Calculated properties

We ran DFT (PBE) on the (11-20) surface of CdZn2Te3 (P3m1) (6.7 Å film) and found that its ionization potential is 5.28 eV.
When the (010) surface of Ga3AlP2As2 (Cm) (3.9 Å film) is calculated with r2SCAN meta-GGA, the ionization potential is 5.74 eV.
When the (11-20) surface of GaAlAsSb (P3m1) (4.2 Å film) is calculated with DFT (PBE), the ionization potential is 5.38 eV.
When a 2D sheet of GaS (No. 160) (number of layers: 2) is calculated with PBE+D3(BJ), the ionization potential is 5.98 eV. In experiments on GaS (P63/mmc), the ionisation energy is 6.5 eV (ultraviolet photoemission in ultrahigh vacuum).
We ran DFT-LDA on the (010) Li2CrO3 surface (No. 9) (8.4 Å thick) and found that its ionization potential is 5.01 eV.
We ran DFT (PBEsol) on the (100) GeSiO4 surface (No. 31) (4.2 Å thick) and found that its ionization potential is 7.27 eV.
We ran DFT (PBEsol) on the (110) chalcopyrite CuInSe2 surface (10.2 Å thick) and found that its ionization potential is 5.01 eV. Experiment gives CuInSe2 (I-42d) an ionisation energy of 5.65 eV (single crystal, (011) face, photoelectron spectroscopy).
We ran PBE+D3(BJ) on a sheet of InSb3Te6 (Cm) (1 layer) (remark: doubtful) and found that its ionization potential is 4.86 eV.
We ran DFT (PBE) on a sheet of Zr4TeS3Se4 (remark: doubtful) and found that its ionization potential is 5.60 eV.
We ran DFT (PBE) on the (11-20) AuCuI2 surface (No. 156) (6.7 Å thick) and found that its ionization potential is 5.22 eV.
We ran HSE06@PBE on the (11-20) BaSrPI surface (No. 160) (9.2 Å thick) and found that its ionization potential is 3.69 eV.
When a (11-20) film of LaCuO2 (about 8 Å thick) is calculated with DFT (PBE), the ionization potential is 3.65 eV.
When the (010) Li2CuO2 surface (No. 71) (7.4 Å thick) is calculated with r2SCAN meta-GGA, the ionization potential is 3.85 eV.
When the (10-10) WZ AlAs surface (10.4 Å thick) is calculated with DFT (PBE), the ionization potential is 5.34 eV. Measurements on AlAs (F-43m) find an ionisation energy of 6 eV.
When a sheet of WMoS3Te (Pm) (2 layers) is calculated with PBE0@PBE (remark: doubtful), the ionization potential is 6.42 eV.
When the (110) surface of SnGe (F-43m) (6.6 Å film, hydrogen-capped) is calculated with DFT (PBE), the ionization potential is 4.66 eV.
We ran PBE0@PBE on the (100) Y2Si3N4O3 surface (No. 113) (3.8 Å thick) and found that its ionization potential is 6.31 eV.
We ran DFT (PBEsol) on the (001) orthorhombic BaBr2 surface (No. 62) (9.9 Å thick) and found that its ionization potential is 6.52 eV.
When the (10-10) surface of Li2SnF6 (P-31m) (8.7 Å film) is calculated with DFT (PBE), the ionization potential is 8.87 eV.
We ran HSE06 hybrid DFT on the (11-20) Pb3S2Se surface (No. 164) (4.3 Å thick) and found that its ionization potential is 5.28 eV.
We ran r2SCAN meta-GGA on the (10-10) AlInO3 surface (No. 194) (11.3 Å thick) and found that its ionization potential is 5.74 eV.
When the (110) AlN surface (No. 216) (7.7 Å thick) is calculated with r2SCAN+rVV10, the ionization potential is 5.67 eV. Experiment gives AlN (P63mc) an ionisation energy of 9.5 eV (air-exposed epitaxial film, unchanged after sputter and anneal, synchrotron ARUPS).
We ran PBE+D3(BJ) on a sheet of BiSbBr6 (C2) (2 layers) and found that its ionization potential is 6.68 eV.
We ran DFT-LDA on a substitutional antimony impurity in a sheet of P (x_Sb = 3.12%) (remark: doubtful) and found that its ionization potential is 6.28 eV.